Simulation summary

compound & space group & case & theory & volume [Å³ per atom] & lab value \\
\hline
lithium manganese oxide LiMnO$_4$ & Cmcm & - & DFT (PBEsol) & 11.9 & volume 12.27 Å³/atom (diffraction) \\
titanium tantalum niobium nitride TiTaNbN$_3$ & P3m1 & at 6 GPa & PET-OMat-S (machine-learned potential) & 10.3 & - \\
strontium gallium tantalum oxide SrGaTaO$_5$ & C2/c & +1.5% axial strain in the [010] direction & PET-OMat-S (machine-learned potential) & 14.2 & - \\
barium cadmium nitride Ba$_2$CdN$_2$ & I4/mmm & - & DFT (PBEsol) & 23.3 & - \\
KBiSeTe & R3m & - & DFT (PBEsol) & 32.7 & - \\
Ta$_2$MoS$_4$Se$_2$ & P$\bar{6}$m2 & (0001) plane strained biaxially by -1.5% & DFT-LDA & 18.6 & - \\
ordered In$_2$Se$_{0.5}$S$_{0.5}$ & Amm2 & - & MACE-MPA-0 (machine-learned potential) & 27.5 & - \\
C$_{18}$H$_{10}$S$_4$ & P$\bar{1}$ & at 8 GPa & r2SCAN+D3(BJ) & 9.1 & - \\
β-WB & Cmcm & - & DFT (PBEsol) & 10.3 & WB (I41/amd): volume 10.27 Å³/atom (diffraction) \\
BaSrZn2 & R3m & - & DFT (PBEsol) & 35.0 & - \\
C$_7$H$_3$F$_2$N & P2$_1$/m & - & HSE06+D3(BJ) & 11.7 & volume 11.80 Å³/atom (172 K, diffraction) \\
Ti$_3$GeO & Pm$\bar{3}$m & - & r2SCAN meta-GGA & 13.7 & - \\
FeB4 & Pnnm & +3% uniaxial strain along [010] & DFT (PBEsol) & 7.1 & unstrained FeB4 (Pnnm): volume 7.28 Å³/atom (diffraction) \\
Pd-Cu-Ag-In compound PdCu$_4$Ag$_2$In$_2$ & C2/m & - & PET-OMat-S (machine-learned potential) & 15.7 & - \\
C$_4$H$_{12}$Ag$_2$N$_4$O$_8$Pt & P2$_1$/c & at 1.5 GPa & HSE06+D3 & 9.8 & C4H12Ag2N4O8Pt (P21/c) at ambient pressure: volume 10.39 Å³/atom (120 K, diffraction) \\
Zn2Sc2S2Se3 & P-3m1 & - & PET-MAD-S 1.6+D3(BJ) (machine-learned potential) & 23.1 & - \\
ordered PbTe$_{0.5}$Se$_{0.5}$ & P4mm & - & DFT (PBEsol) & 29.5 & - \\
ordered Ge$_{2.5}$Si$_{2.5}$C$_2$ & R3m & at 8 GPa & MACE-MPA-0 (machine-learned potential) & 14.3 & - \\
Sc4AgNi2Hg & R-3m & - & HSE06 hybrid DFT & 18.4 & - \\
Mg-Pt-Pd-Ag compound Mg$_4$PtPd$_2$Ag & R$\bar{3}$m & - & DFT (PBEsol) & 16.0 & - \\
calcium yttrium sulfide Ca$_2$YS$_3$ & P$\bar{3}$m1 & - & TM & 21.9 & - \\
N$_3$Cl & Cmc2$_1$ & - & vdW-DF & 18.8 & - \\
Sn4GeTe5 & I4/mmm & - & PET-OMat-S (machine-learned potential) & 31.8 & - \\
SbGaO$_3$ & Pm$\bar{3}$m & - & DFT (PBEsol) & 11.2 & - \\
Ag$_2$CdSnSe$_2$Te$_2$ & Ama2 & - & DFT (PBEsol) & 30.1 & - \\
Fe-Ni-Ga compound Fe$_4$NiGa$_2$ & R$\bar{3}$m & (0001) plane strained biaxially by -1.5% & DFT (PBEsol) & 11.4 & - \\
Cr-Pt-Cu compound CrPt$_6$Cu & I4/mmm & - & DFT (PBEsol) & 14.2 & - \\
V-W compound VW$_8$ & I4/mmm & - & PET-OMat-S (machine-learned potential) & 15.9 & - \\
Ba2Ag2ZnO2Te2 & I4/mmm & - & LDA+U & 20.4 & - \\
Pb$_2$ZrO$_2$Se$_2$ & I4/mmm & +2% axial strain in the [110] direction & DFT (PBEsol) & 20.2 & - \\
ordered Cs$_{0.5}$Rb$_{0.5}$BaP & P$\bar{4}$m2 & - & HSE06 hybrid DFT & 40.5 & - \\
Pt-Ag-Sn compound Pt$_4$Ag$_3$Sn & I4/mmm & - & PET-OMAD-S (machine-learned potential) & 16.1 & - \\